1. Li7Mg intermetallic in #187, (0001) in-plane biaxial strain of +2.4%: LDA (remark: doubtful: the k-mesh, or the interpolation on it, may be too coarse) strain-induced change in total energy 2.165 meV/atom, average in-plane normal stress (+ tensile, − compressive) 0.851 GPa
2. SbNbSe4, sheet, +0.75% biaxial strain in its plane: PBE electron work function 5.36 eV
3. HfZrNi6 intermetallic in #187, +3% axial strain in the [11-20] direction: PBE (remark: doubtful) average Poisson strain -0.904 %
4. wurtzite BP in #186, at p = 7.5 GPa: WC average volume per atom 11.3 Å³/atom; vs observed: BP (F-43m) at ambient pressure: volume 11.68 Å³/atom (diffraction)
5. SnGe2SiO8 in #47, +2% axial strain in the [010] direction: rigid-ion Morse (force field) strain-induced change in total energy 4.404 meV/atom, tension-positive uniaxial stress 7.093 GPa
6. GeSi5N8 in #6, (001) in-plane biaxial strain of +0.75%: GFN1-xTB (tight binding) conduction-band effective mass 0.92 m0
7. AlIn2GaAs2Bi2 in #25: r2SCAN (remark: doubtful: it includes the strain energy of another functional's geometry) formation energy from the elements -0.19 eV/atom
8. ZrMnNi2 intermetallic in #38: PBEsol density ρ 7.745 g/cm3, mean nearest-neighbor separation 2.477 Å, lattice parameter along the a axis 3.889 Å, cell length b 3.113 Å, lattice parameter c 9.335 Å, ⟨dNN⟩ (Mn site, 7-fold coordination) 2.569 Å